DFT-PBEsol predicts that VWZr (Imma) has a formation enthalpy of -0.08 eV atom⁻¹.
rSCAN gives CuGe<sub>3</sub>Sr (I4mm) a formation enthalpy of -0.33 eV atom⁻¹.
MACE-MPA-0 (machine-learned potential) predicts that elpasolite-type AgCs<sub>2</sub>F<sub>6</sub>K has a cell volume per atom of 21.2 Å³/atom. In experiments on it, the volume is 19.31 Å³/atom (diffraction).
BLYP+D3 gives Cl<sub>2</sub>FLu (C2/c) a cell volume per atom of 20.0 Å³/atom.
DFT-r2SCAN gives BaF<sub>4</sub>Sr (P4/mmm) a formation enthalpy of -4.17 eV atom⁻¹.
PET-OMat-S (machine-learned potential) gives PtRuSc<sub>2</sub> (P4/mmm) an isotropic shear modulus μ (Hill approximation) of 59.04 GPa, an E<sub>VRH</sub> of 155.1 GPa, an elastic tensor component C<sub>11</sub> of 222.0 GPa, an elastic tensor component C<sub>12</sub> of 99.41 GPa, an elastic tensor component C<sub>13</sub> of 93.73 GPa and an elastic tensor component C<sub>33</sub> of 227.3 GPa.
DFT-HSE06 predicts that Ca<sub>4</sub>ClIN<sub>2</sub> (P-6m2) has a calculated smallest direct gap of 3.527 eV.
GW (G0W0@HSE06) gives AgBrCl<sub>3</sub>In (P1) a calculated band gap of 5.20 eV.
DFT-r2SCAN gives MgCu (P4/mmm) a c-axis resistivity–mean free path product of 8.329 10⁻¹⁶ Ω m².
DFT-PBEsol predicts that Ga<sub>3</sub>InP<sub>2</sub>Sb<sub>2</sub> (P-4m2) (-3% equibiaxial strain in (001)) has a cell volume per atom of 24.6 Å³/atom.
GFN1-xTB (tight binding) gives hexagonal InN a cell volume per atom of 17.4 Å³/atom. Measurements on it find a volume of 15.39 Å³/atom (diffraction).
HSE12s+SOC predicts that cubic perovskite BaMoO<sub>3</sub> has an average DOS within approximately ±0.2 eV of the Fermi level of 0.327 states/eV per atom.
TPSS predicts that Rh<sub>3</sub>Ru (Cmmm) has a cell volume per atom of 13.8 Å³/atom.
DFT-r2SCAN predicts that H<sub>6</sub>InNaRu (P312) has a cell volume per atom of 11.2 Å³/atom.
vdW-DF2 predicts that STi (P6<sub>3</sub>/mmc) has a softest optical mode frequency at q = 0 (negative if unstable) of 206.2 cm-1.
HISS predicts that CuGeSb (P2<sub>1</sub>3) (remark: without LO-TO splitting) has a highest Γ-point phonon frequency of 207 cm-1.
DFT-PBEsol gives KRb3H4 (Pm-3m) a static relative permittivity of 9.1.
DFT-PBEsol predicts that MgSeTe<sub>4</sub>Zn<sub>4</sub> (Imm2) (uniaxial strain ∥ [001]: -2.4%) has an E(ε) − E(0) of 1.862 meV/atom and a uniaxial stress (tension positive) of -0.868 GPa.
BEEF-vdW gives Ag<sub>2</sub>RhZr (I4/mmm) a cell volume per atom of 17.7 Å³/atom.
PET-MAD-S 1.6 (machine-learned potential) gives AsB<sub>4</sub>Sb<sub>3</sub> (P-43m) an orientation-averaged phonon thermal conductivity at 300 K of 161.1 W/(m·K) and an average lattice thermal conductivity of the isotopically pure crystal at 300 K of 221.2 W/(m·K).
DFT-PBEsol predicts that Ga<sub>2</sub>S<sub>2</sub>Te (Cc) (uniaxial strain ∥ [100]: -1.5%) (remark: without LO-TO splitting) has a highest Γ-point phonon frequency of 378 cm-1.
HSE06+D3(BJ) predicts that BiIn<sub>3</sub>S<sub>2</sub>Te<sub>4</sub> (R3m) (lattice fixed to that of BiSc<sub>3</sub>S<sub>2</sub>Te<sub>4</sub>) has a calculated band gap of 0.00 eV.
SCAN predicts that GeSSc<sub>2</sub> (R-3m) has a cell volume per atom of 19.3 Å³/atom.
DFT-PBEsol gives Sr3MgAg2 (P4/mmm) an average DOS within approximately ±0.4 eV of the Fermi level of 0.773 states/eV per atom and a Γ-point frequency of the computational cell's topmost phonon branch of 166.7 cm-1.
HSEsol predicts that Co<sub>2</sub>IrNb (P4/mmm) ((110) plane strained biaxially by +1.6%, remaining dimensions unchanged) has an average DOS within approximately ±0.2 eV of the Fermi level of 0.315 states/eV per atom, a mean Fermi velocity ⟨v<sub>F</sub>⟩ of 5.340 10⁵ m/s, an E(ε) − E(0) of 14.04 meV/atom and a ⟨σ<sub>∥</sub>⟩ (tension positive) of 10.94 GPa.
DFT-PBEsol predicts that NaLiBe2Sb2 (P-3m1) (remark: without LO-TO splitting) has a highest Γ-point phonon frequency of 482 cm-1.
DFT-HSE06 predicts that AgTlSe (Pnma) has an a-axis lattice constant of 8.469 Å, a unit cell dimension b of 4.662 Å, a lattice parameter c of 7.622 Å, a volumetric mass density of 8.634 g/cm³, an average nearest-neighbour interatomic distance of 2.863 Å and a minimum first-shell distance around Ag of 2.681 Å. In experiments on it, a = 7.476, b = 4.638, c = 8.69 Å (on the paper's own axes) and the density is 8.93 g/cm³ (TiNiSi type, X-ray diffraction).
GFN1-xTB (tight binding) predicts that Ir<sub>7</sub>W (Fm-3m) (remark: without LO-TO splitting) has a highest Γ-point phonon frequency of 143 cm-1.
DFT-r2SCAN predicts that Ba<sub>2</sub>CaO<sub>6</sub>Se (Fm-3m) (lattice fixed to that of Ba<sub>2</sub>SrSeO<sub>6</sub>) has an average nearest-neighbour interatomic distance of 2.117 Å and an average Ca-site bond length (6 nearest neighbors) of 2.350 Å.
r2SCAN+rVV10 gives Ni<sub>2</sub>P<sub>2</sub>Zr (I4/mmm) (-0.5% equibiaxial strain in (100)) a cell volume per atom of 12.7 Å³/atom.
DFT-HSE06 predicts that BaCs<sub>2</sub>SSe<sub>3</sub>Zn<sub>2</sub> (Cm) (remark: without LO-TO splitting) has a highest Γ-point phonon frequency of 261 cm-1.
DFT-PBEsol predicts that Cs2Sr2BiAs (P4mm, tetragonal) has a compression modulus of 16 GPa.